Computed values

vdW-DF gives CS2 in P4_2/mnm an atomic volume of 27.2 Å^3/atom.
HISS gives N-Nb2O5 (biaxial ε_∥ = -2%, (001) plane) an average electron effective mass of 0.74 m_e. As measured, Nb2O5 (α) has an electron mass of 4 m_e (oxygen-deficient, n-type, Seebeck effect).
r²SCAN predicts that the scandium titanium tin nitride ScTiSnN in P-6m2 has an average DOS within approximately ±0.2 eV of the Fermi level of 0.483 states/eV per atom.
LDA predicts that Ag8InSn2 in C2/m has a calculated bandgap of 0.00 eV.
r²SCAN predicts that the europium cobalt phosphide EuCo4P3 in P4/mmm has an elastic constant C13 of 79.16 GPa, an elastic constant C33 of 149.3 GPa, an elastic constant C44 of 72.77 GPa, a largest local magnetic moment (spin contribution) of 6.785 Bohr magnetons, a Hill-averaged Poisson ratio of 0.240 and a longitudinal wave velocity of the polycrystalline aggregate of 5.777 km s⁻¹.
GGA-PBEsol gives intermetallic CrAl4 in I4/m (FM spin arrangement) a compression modulus of 119 GPa.
HSE gives SrCu2SnSb2 in P-3m1 an atomic volume of 25.0 Å^3/atom.
SevenNet-0 (machine-learned potential) predicts that CdSe in R3m has an atomic volume of 30.0 Å^3/atom. In experiments on CdSe (P63mc), the volume is 28.05 Å³/atom (diffraction).
r2SCAN+SOC predicts that intermetallic TiCuGa2 in Cmcm has an atomic volume of 14.7 Å^3/atom.
r²SCAN gives intermetallic MnFe3Pd3Ni in Pmm2 (8 GPa) an average DOS within approximately ±0.2 eV of the Fermi level of 0.567 states/eV per atom, a spin polarisation of the electronic states near the Fermi level of -53.41 % and a largest local magnetic moment (spin contribution) of 3.824 Bohr magnetons.
TM gives intermetallic Ag3Ru4 in R-3m (biaxial ε_∥ = -2%, (0001) plane) an average DOS within approximately ±0.2 eV of the Fermi level of 0.983 states/eV per atom.
MACE-MPA-0 (machine-learned potential) predicts that Cd5OTe4 in I-4m2 has a compression modulus of 40 GPa.